{"formula": "rhombohedral Sb2S3", "sg": "R-3m", "case": "two-dimensional structure, layer count 3", "xc": "PBE+D3(BJ)", "average nearest-neighbor distance ⟨d_NN⟩ [Å]": 2.705, "vertical distance between the top and bottom atoms [Å]": 24.66, "average layer-to-layer distance [Å]": 9.084}
{"formula": "cubic AlGa3P4", "sg": "P-43m", "xc": "PBE+D4", "highest Γ-point phonon frequency of the simulation cell [1/cm]": 438.0, "mixing enthalpy with respect to F-43m GaP and F-43m AlP [meV per atom]": 2.751}
{"formula": "GaAlO3", "case": "(0001)-oriented slab, ~9 Å thick, outermost Ga replaced by Bi", "xc": "BLYP", "CBM depth below vacuum [eV]": 1.03}
{"formula": "HfTaSe2Te2", "sg": "Pm", "case": "sheet, 3 layers", "xc": "PBE+D3(BJ)", "remark": "doubtful", "WF [eV]": 4.72}
{"formula": "(11-20) hexagonal WC surface", "sg": "P-6m2", "case": "7.3 Å thin film", "xc": "PBE", "average nearest-neighbor distance ⟨d_NN⟩ [Å]": 2.127, "vertical distance between the film's topmost and bottommost nuclei [Å]": 5.628, "shortest interatomic distance [Å]": 2.046}
{"formula": "Ag5CuSn2", "sg": "Pm", "xc": "r2SCAN", "density of states N(E) averaged over approximately E_F ± 0.4 eV [states/eV per atom]": 0.246}
{"formula": "(010) monoclinic Co4HfZrSi4 surface", "sg": "C2/m", "case": "7.5 Å thin film", "xc": "MACE-MPA-0 (machine-learned potential)", "surface energy σ [J/m^2]": 2.37}
{"formula": "Sn2Si3Ge5", "sg": "C2", "xc": "GFN1-xTB (tight binding)", "volume per atom [Å³/atom]": 24.7}
{"formula": "(11-20) rhombohedral VSiC2 surface", "sg": "R3m", "case": "4.6 Å thin film", "xc": "PBEsol", "density of states N(E) averaged over approximately E_F ± 0.2 eV [states/eV per atom]": 0.406}
{"formula": "(010) monoclinic InGaAl2S6 surface", "sg": "Cm", "case": "3.7 Å thin film", "xc": "PBEsol", "ionisation energy [eV]": 5.62}
{"formula": "(100) orthorhombic CoFe surface", "sg": "Cmmm", "case": "8.3 Å thin film", "measured": "bulk CoFe (phase not stated): band gap 0 eV (metallic, no gap)", "xc": "LDA", "calculated band gap E_g [eV]": 0.00}
{"formula": "orthorhombic Zn", "sg": "Cmcm", "measured": "Zn (P63/mmc): band gap 0 eV (a metal, no gap)", "xc": "PBEsol", "calculated band gap E_g [eV]": 0.00}